ceria (CeO2) (Fm-3m) / r2SCAN / c44 54.9 GPa / c66 54.9 GPa; vs measured: C44 60 GPa (fluorite, single crystal, 298 K)
zircon-type BiVO4 / r2SCAN / c44 38.5 GPa / c66 10.2 GPa
cubic GdB6 (Pm-3m) / r2SCAN / c44 54.5 GPa / c66 54.5 GPa; vs measured: C44 42 GPa (single crystal, 200 K, ultrasonic)
LiF / LAK / c44 68.7 GPa / c66 68.7 GPa; vs measured: C44 62.8 GPa (single crystal, 300 K, adiabatic)
hcp Gd / r2SCAN / c44 22.8 GPa / c66 24.7 GPa; vs measured: C44 20.7 GPa (hcp, single crystal, 298 K)
orthorhombic Bi2Ga4O9 (Pbam) / r2SCAN / c44 68.8 GPa / c66 77.4 GPa
zhangpeishanite (BaClF) / r2SCAN / c44 21.2 GPa; vs measured: C44 20.4 GPa (sound velocities)
orthorhombic BeSiN2 / r2SCAN / c44 167 GPa / c66 195 GPa
orthorhombic CdSb (Pbca) / r2SCAN / c44 15.1 GPa / c66 23.5 GPa
orthorhombic FeOCl (Pmmn) / r2SCAN / c44 4.7 GPa / c66 54.6 GPa
CrAs (Pnma) / r2SCAN / c44 99.1 GPa / c66 56.9 GPa
sylvanite (AgAuTe4) / r2SCAN / c44 15.0 GPa / c66 23.0 GPa